Simulation summary

Al1 Cu1 I4, nanosheet, strained -0.5% along both in-plane axes by MACE-MPA-0 (machine-learned potential) (remark: without LO-TO splitting) → highest zone-center phonon 285 cm⁻¹
Cu1 Mg1 O2 in Amm2 by MACE-MPA-0 (machine-learned potential) (remark: without LO-TO splitting) → highest zone-center phonon 450 cm⁻¹
ordered GaTe0.5Se0.5, nanosheet by PET-MAD-S 1.6 (machine-learned potential) (remark: without LO-TO splitting) → highest zone-center phonon 292 cm⁻¹
Bi2 Ge1 S2 Te2, nanosheet, uniaxial strain of +3.2% in the sheet plane, transverse to the shortest primitive vector, no Poisson relaxation by PBEsol (remark: without LO-TO splitting) → highest zone-center phonon 229 cm⁻¹
GaTe, sheet by PET-OMat-S+D3(BJ) (machine-learned potential) (remark: without LO-TO splitting) → highest zone-center phonon 282 cm⁻¹
dicalcium iron hexahydride in Fm-3m by PBEsol (remark: without LO-TO splitting) → highest zone-center phonon 1736 cm⁻¹
Li6O2ClBr in P4/mmm, +1% biaxial strain in the (001) plane by r2SCAN (remark: without LO-TO splitting) → highest zone-center phonon 579 cm⁻¹
Cu1 W1 in P4/nmm by PBEsol (remark: without LO-TO splitting) → highest zone-center phonon 225 cm⁻¹
SrCdF4 in R-3m, at 8 GPa by PBEsol (remark: without LO-TO splitting) → highest zone-center phonon 371 cm⁻¹
anatase titanium(IV) oxide in I4_1/amd, biaxial ε∥ = -2%, (100) plane by r2SCAN (remark: without LO-TO splitting) → highest zone-center phonon 672 cm⁻¹; vs experiment: unstrained TiO2 (anatase, I41/amd): highest zone-centre phonon 639 cm⁻¹ (powder, Raman)
ordered AgNaCl1.5Br0.5 in Pmm2 by MACE-MPA-0 (machine-learned potential) (remark: without LO-TO splitting) → highest zone-center phonon 177 cm⁻¹
gamma-molybdenum monocarbide, +1% [0001] uniaxial strain, lateral dimensions fixed by PBE (remark: without LO-TO splitting) → highest zone-center phonon 579 cm⁻¹